Computed values

## RbLuMo2O8 in P-3m1, #164
r2SCAN results
ΔEf: -2.60 eV atom⁻¹

## LuYF6 in P-6, #174
r2SCAN results
ΔEf: -4.42 eV atom⁻¹

## LaPt2Al2 in P4/nmm, #129
r2SCAN results
ΔEf: -1.19 eV atom⁻¹

## BaRuGe3 in I4mm, #107
r2SCAN results
ΔEf: -0.39 eV atom⁻¹

## Nd3N2SeBr in Pnma, #62
r2SCAN+rVV10 results
ΔEf: -1.85 eV atom⁻¹

## CoBe3Al2 in Pmna, #53
r2SCAN results
ΔEf: -0.27 eV atom⁻¹

## Eu2YO4Br in R-3m
r2SCAN results
ΔEf: -3.12 eV atom⁻¹

## bismuth orthophosphate (BiPO4) in I4_1/a, #88
r2SCAN results
ΔEf: -2.04 eV atom⁻¹
observed: BiPO4 (monoclinic, P21/c): formation enthalpy = -1173 kJ/mol, or -2.026 eV/atom

## scandium oxide fluoride (ScOF) in Fddd, #70
r2SCAN results
ΔEf: -4.04 eV atom⁻¹

## iridium monosilicide (IrSi) in Cmcm, #63
PBE results
ΔEf: -0.21 eV atom⁻¹
observed: IrSi (Pnma): formation enthalpy = -128.8 kJ/mol (powder, high-temperature direct synthesis calorimetry)

## caesium perrhenate (CsReO4) in I4_1/a, #88
r2SCAN results
ΔEf: -2.05 eV atom⁻¹
observed: CsReO4 (Pnma): formation enthalpy = -1076 kJ/mol (298 K)

## NiCu2Al4 in R-3m, #166
r2SCAN results
ΔEf: -0.34 eV atom⁻¹

## K4UO5 in P-1
r2SCAN results
ΔEf: -2.47 eV atom⁻¹

## AcS in Fm-3m, #225
r2SCAN+rVV10 results
ΔEf: -2.33 eV atom⁻¹

## YPt2Pb in P6_3/mmc, #194
r2SCAN results
ΔEf: -0.86 eV atom⁻¹

## LaRhGa in Pnma, #62
r2SCAN results
ΔEf: -0.88 eV atom⁻¹